zinc-blende InAs (space group F-43m, No. 216), +2.25% biaxial strain in the (110) plane by PBE => D_calc 5.196 g/cc, mean distance to the closest neighbouring atom 2.688 angstrom, shortest As–neighbor distance in the first coordination shell 2.688 angstrom, maximum distance from As to its first-shell neighbors 2.714 angstrom, strain component in the direction normal to (110) -1.396 % [experiment: unstrained InAs (cubic, F-43m): density 5.667 g/cm³ (300 K)]
tetragonal Ni2AlFe (space group P4/mmm, No. 123) by PBE => D_calc 7.053 g/cc, mean distance to the closest neighbouring atom 2.498 angstrom, unit-cell edge length a 2.677 angstrom, unit-cell parameter c 6.579 angstrom, average distance from the Al site to its 12 nearest neighbors 2.551 angstrom
monoclinic Ba2Sc4ZrNbO12 (space group Pm, No. 6) by PBEsol => D_calc 5.525 g/cc, mean distance to the closest neighbouring atom 2.130 angstrom, unit-cell edge length a 5.389 angstrom, b 8.147 angstrom, unit-cell parameter c 5.685 angstrom, lattice angle β of the conventional cell 90.15 degrees
orthorhombic CoZrSi2 (space group Pmn21, No. 31) by PBE => D_calc 5.989 g/cc, mean distance to the closest neighbouring atom 2.439 angstrom, unit-cell edge length a 3.830 angstrom, b 5.762 angstrom, unit-cell parameter c 5.185 angstrom, average distance from the Zr site to its 13 nearest neighbors 2.962 angstrom
CsCl-type SnSb (space group Pm-3m, No. 221) by r2SCAN => D_calc 7.302 g/cc, mean distance to the closest neighbouring atom 3.287 angstrom, unit-cell edge length a 3.796 angstrom, d_min(Sn–any atom) 3.287 angstrom [experiment: SnSb (B1, Fm-3m): density 6.94 g/cm³]
marcasite-type NiAs2 by LDA => D_calc 7.406 g/cc, mean distance to the closest neighbouring atom 2.309 angstrom, unit-cell edge length a 4.676 angstrom, b 5.702 angstrom, unit-cell parameter c 3.507 angstrom, d_min(Ni–any atom) 2.309 angstrom [experiment: density 7.1 g/cm³ (rammelsbergite, specific gravity), a = 4.758, b = 5.795, c = 3.545 Å (diffraction, on the paper's own axes)]
tetragonal SiO2 (space group I4/mcm, No. 140) by PBE+D3(BJ) => D_calc 2.596 g/cc, mean distance to the closest neighbouring atom 1.673 angstrom, unit-cell edge length a 5.702 angstrom, unit-cell parameter c 4.728 angstrom, average distance from the O site to its 2 nearest neighbors 1.673 angstrom [experiment: SiO2 (phase not stated): density 2.66 g/cm³ (298 K)]
tetragonal AgGeAs (space group P42/mmc, No. 131) by PBEsol => D_calc 6.449 g/cc, mean distance to the closest neighbouring atom 2.547 angstrom, unit-cell edge length a 4.896 angstrom, unit-cell parameter c 5.487 angstrom, average distance from the Ge site to its 4 nearest neighbors 2.775 angstrom
Co3NiHf4 (space group Im-3m) by PBE => D_calc 12.37 g/cc, mean distance to the closest neighbouring atom 2.746 angstrom, unit-cell edge length a 6.341 angstrom, average distance from the Hf site to its 8 nearest neighbors 2.746 angstrom
hexagonal HfO2 (space group P6422, No. 181), at 4 GPa by PBE => D_calc 6.999 g/cc, mean distance to the closest neighbouring atom 1.950 angstrom, shortest Hf–neighbor distance in the first coordination shell 1.950 angstrom, maximum distance from Hf to its first-shell neighbors 1.950 angstrom, relative volume change -33.06 % [experiment: HfO2 (phase not stated) at ambient pressure: density 10.108 g/cm³ (X-ray diffraction)]
hexagonal PbSiC2 (space group P-6m2, No. 187) by r2SCAN+rVV10 => D_calc 5.916 g/cc, mean distance to the closest neighbouring atom 1.994 angstrom, unit-cell edge length a 3.454 angstrom, average distance from the Pb site to its 3 nearest neighbors 1.994 angstrom
rhombohedral B2NSb (space group R3m, No. 160) by PBE => D_calc 5.314 g/cc, mean distance to the closest neighbouring atom 1.790 angstrom, unit-cell edge length a 3.252 angstrom, unit-cell parameter c 16.11 angstrom, average distance from the Sb site to its 4 nearest neighbors 2.195 angstrom